Calculated properties

Ti15MnC15H [R-3m] / r2SCAN / shear modulus μ 183 GPa / Young's modulus 440 GPa
Pa2Sn4O9 [I4/m] / r2SCAN / shear modulus μ 21 GPa / Young's modulus 55 GPa
Ti4Mn4H [I4/mmm] / r2SCAN / shear modulus μ 53 GPa / Young's modulus 120 GPa
mercury selenide [Pnma] / r2SCAN+rVV10 / shear modulus μ 10 GPa / Young's modulus 26 GPa; vs observed: HgSe (F-43m): shear modulus 14.8 GPa (isotropic average of measured elastic constants)
Cu7PdO6 [C2/m] / r2SCAN+U / shear modulus μ 21 GPa / Young's modulus 60 GPa
orthorhombic perovskite barium zirconium sulfide / r2SCAN / shear modulus μ 36 GPa / Young's modulus 94 GPa; vs observed: Young's modulus 84.2 GPa (single crystal, nanoindentation)
SiAs4O12 [Cmmm] / r2SCAN / shear modulus μ 113.9 GPa / Young's modulus 287 GPa
MgW2O6 [Pmn21] / r2SCAN+U / shear modulus μ 82 GPa / Young's modulus 206 GPa